DFT results

Q: What does PBEsol give for a neutral Se vacancy (site 5 of 5) in Zn6SSe5 in P3m1 (36-atom cell)?
A: The mean outward shift of the defect site's first shell of neighbours is -0.318 Å and the largest shift of a host atom is 0.674 Å.

Q: What does LDA give for a molybdenum-for-tantalum substitution in tetragonal C3NbTaTi in No. 107 (1 out of 5)?
A: The lattice constant a is 3.094 Å, the lattice constant c is 13.10 Å, the mean distance from the doped site to its 6 nearest neighbours is 2.189 Å and the change in volume per atom is -0.555 %.

Q: What does RPBE+D3 give for the neutral aluminum vacancy (next to 1 Al and 3 Te) in rhombohedral ordered AlTe0.5Se0.5 in No. 160 (28-atom supercell, elemental reference states) (remark: doubtful: it includes the strain energy of another functional's geometry)?
A: The defect formation energy is 1.82 eV.

Task: estimate the PBE result for the (110) fluorite-type AuGa2 surface (6.6 Å thin film).
Answer: mean distance to the nearest neighbour 2.684 Å, distance between the film's outermost nuclei 4.577 Å and shortest distance between two atoms 2.666 Å

Task: estimate the PET-OMat-S (machine-learned potential) result for the neutral nitrogen vacancy (site 2 of 2) in β-germanium nitride (Ge-rich limit, 28-atom supercell).
Answer: defect formation energy 2.18 eV

Q: What does LDA give for monoclinic ordered In0.8Al0.2P0.6Sb0.1As0.3 in No. 6?
A: The mean distance from As to its 4 nearest neighbours is 2.557 Å and the mean distance from Sb to its 4 nearest neighbours is 2.725 Å.

Task: estimate the PBE result for a (001)-oriented slab of Co3Fe (~8 Å slab cut parallel to {111} of the cubic parent structure, with Mn occupying the outermost Fe sites).
Answer: density of states within about 0.2 eV of the Fermi level 1.230 states/eV per atom, spin polarisation near the Fermi level -34.13 % and largest spin moment on one atom 2.809 μB

Q: What does SCAN give for ZrNbC2 in R-3m?
A: The density of states within about 0.4 eV of the Fermi level is 0.298 states/eV per atom.

Task: estimate the PBE result for the (110) chalcopyrite silver indium sulfide surface in No. 122 (4.2 Å thin film).
Answer: ionization potential 6.09 eV

Q: What does HSE06 give for the (110) B1 lithium hydride surface (8.5 Å thin film)?
A: The calculated band gap is 4.24 eV.

Task: estimate the r2SCAN result for the (001) orthorhombic BeInN surface in No. 64 (10.1 Å thin film) (remark: doubtful: it includes the strain energy of another functional's geometry).
Answer: surface energy 1.57 J/m²

Task: estimate the PET-OMat-S (machine-learned potential) result for monoclinic ordered Hf0.2Zr0.4Ti0.4N in No. 12.
Answer: energy of formation -1.77 eV per atom

Q: What does PET-OMAD-S+D3(BJ) (machine-learned potential) give for rhombohedral ordered In0.5Ga0.5S in No. 160?
A: The bulk modulus is 40 GPa.

Task: estimate the PET-MAD-S 1.6 (machine-learned potential) result for Cd substituting for Ga (site 1 of 2) in Ag2Ga in P-62m (1 in 9).
Answer: substitution energy -0.08 eV

Task: estimate the LDA result for a (001) slab of argutite (germania) (4.3 Å thin film).
Answer: ionization potential 7.20 eV

Task: estimate the HSE06@PBE result for a sheet of epsilon-InSe in P-6m2 (2 layers).
Answer: calculated smallest direct gap 1.691 eV
In experiments on InSe (P-6m2), the optical gap is 1.9 eV (film, 2 layers, 300 K, photoluminescence).

Task: estimate the PBE+D3(BJ) result for a sheet of VSnS4 in C2/m (2 layers).
Answer: calculated band gap 0.00 eV

Task: estimate the HSE06@PBE result for the (11-20) surface of InAlPAs in P3m1 (4.1 Å film).
Answer: calculated band gap 2.66 eV

Task: estimate the PBEsol result for the neutral magnesium vacancy in trigonal ordered Mg0.5Cd0.5S in No. 156 (36-atom supercell, elemental reference states).
Answer: defect formation energy 5.99 eV

Task: estimate the BLYP result for a gallium-for-cadmium substitution (next to 1 S and 3 Se) in trigonal ordered CdS0.5Se0.5 in No. 156 (1 out of 16) (remark: doubtful: it includes the strain energy of another functional's geometry).
Answer: substitution energy 0.57 eV

Task: estimate the MEAM (force field) result for orthorhombic Cu4Pt in No. 71 (remark: without LO-TO splitting).
Answer: top optical phonon 205 cm⁻¹

Q: What does PBE give for the (11-20) surface of AlGaP2 in P3m1 (7.8 Å film)?
A: The electron affinity is 3.92 eV.

Q: What does AM05 give for a germanium-for-aluminum substitution (4-fold site) in a sheet of Al2CuS4 (1 out of 8) (remark: doubtful)?
A: The work function is 6.59 eV.

Q: What does PBE give for the (111) L12 Fe3Pt surface in No. 221 (4.3 Å thin film)?
A: The work function is 4.76 eV.

Q: What does PET-OMAD-S (machine-learned potential) give for the neutral niobium vacancy in cubic NbRu2Ti in No. 225 (32-atom supercell, elemental reference states)?
A: The defect formation energy is 1.09 eV.

Task: estimate the HSE06@PBE result for a sheet of Ge3Si3P4As2 in Cm (1 layer) (remark: doubtful).
Answer: ionization potential 5.83 eV

Task: estimate the PBE result for zinc-blende cadmium selenide in No. 216.
Answer: lattice constant a 6.184 Å, density 5.375 g/cm³, mean distance to the nearest neighbour 2.678 Å and shortest distance between two atoms 2.678 Å
Experiment gives it a = 6.052 Å (zincblende, 300 K) and a density of 5.74 g/cm³ (zincblende, 300 K).

Q: What does r2SCAN+rVV10 give for the (100) tetragonal ordered Mg0.8Cd0.2S surface in No. 119 (8.1 Å thin film)?
A: The electron affinity is 3.28 eV.

Q: What does HSEsol give for CsCl-type CsH in Pm-3m?
A: The calculated smallest direct gap is 3.505 eV.
In experiments on CsH (Fm-3m), the band gap is 4.4 eV (at zero pressure).

Task: estimate the r2SCAN+D3(BJ) result for a sheet of Bi3SbTe6 in Cm (2 layers).
Answer: calculated band gap 0.83 eV

Task: estimate the PBEsol result for Si substituting for P in Nb2AsP in Imm2 (11.1% Si).
Answer: density of states within about 0.4 eV of the Fermi level 0.304 states/eV per atom

Task: estimate the PBE result for the (11-20) trigonal CuNi2 surface in No. 164 (3.8 Å thin film).
Answer: spin polarisation near the Fermi level -69.93 % and largest spin moment on one atom 0.708 μB